DFT results

1. GeSiO4 (Cmmm), +1% biaxial strain in the (100) plane, other dimensions held: HSE06@PBE calculated electronic band gap 4.30 eV
2. ordered Mg0.5Zn0.5O (#31): HSE06 calculated electronic band gap 3.34 eV [observed: Mg0.5Zn0.5O (alloy): band gap 4.5 eV (film, metastable solid solution)]
3. ordered In0.5Al0.5N (#8), +1.6% (001) biaxial strain: HSE06@PBE calculated electronic band gap 2.19 eV [observed: In0.5Al0.5N (alloy, wurtzite, P63mc): optical gap 2.56 eV (film, sputtered on sapphire, degenerate n-type 10^20-10^21 cm-3, Burstein-Moss shifted)]
4. MgZnF4 (Cmmm): PBEsol calculated electronic band gap 5.00 eV
5. Ru2PtNi (#65), using the Fe2PtNi cell parameters: LDA calculated electronic band gap 0.00 eV
6. ordered AlP0.5Sb0.5 (#160), Pm site ordering, fraction of unlike pairs = 50%: HSE06@PBE calculated electronic band gap 1.03 eV
7. CaSc2Si2O8 (P-3c1): PBEsol calculated electronic band gap 4.67 eV
8. LaScAl2O6 (#225): GW (G₀W₀@PBE) calculated electronic band gap 3.32 eV
9. Li5NCl2 (#166), at a pressure of 3 GPa: HSEsol calculated electronic band gap 2.95 eV
10. wurtzite ZnSe (P63mc): GW (G₀W₀@PBE) calculated electronic band gap 2.36 eV [observed: band gap 2.8 eV (wurtzite, 300 K, direct)]
11. InGaAl2N4 (#82), at a pressure of 5 GPa: PBEsol calculated electronic band gap 2.20 eV
12. TaVO5 (P21/m), at 5 GPa: r²SCANh calculated electronic band gap 2.66 eV
13. hafnium nitride bromide, free-standing 2D crystal: HSE06@PBE calculated electronic band gap 3.13 eV
14. Al2NP (#187): HSE06 calculated electronic band gap 1.50 eV
15. potassium orthostannate (#215): HSE06@PBE calculated electronic band gap 4.27 eV
16. diamond cubic silicon: GW (G₀W₀@PBE) (remark: doubtful: the step to a band edge, which was taken from another method's bands, may not hold here) calculated electronic band gap 1.07 eV [observed: band gap 1.14 eV (undoped)]
17. TaMoC2 (Imm2): PBEsol calculated electronic band gap 0.00 eV
18. Sr2AlSbO6 (#225), at a pressure of 20 GPa: rSCAN calculated electronic band gap 3.73 eV
19. SnZnTe2 (#187): PBE+D3(BJ) calculated electronic band gap 0.00 eV
20. Li2InN (Cmcm): LDA (remark: doubtful: it relaxed to a cell whose proportions differ from the given one's by over 8%) calculated electronic band gap 0.00 eV
21. β-Zr2N2S, +0.75% shear deformation between [1-100] and [11-20]: HSE06@PBE calculated electronic band gap 1.64 eV [observed: Zr2N2S (P63/mmc): optical gap 2.9 eV (film, nanostructure, 99 nm, ellipsometry)]
22. Sc2AlN3 (C2/c), +1.5% biaxial strain in the (100) plane: PBE calculated electronic band gap 0.47 eV
23. PZO (#38), -1% (010) biaxial strain: PBEsol calculated electronic band gap 2.56 eV
24. lithium bismuthate (#167): PBEsol calculated electronic band gap 0.68 eV [observed: LiBiO3 (Pccn): optical gap 1.63 eV (diffuse reflectance)]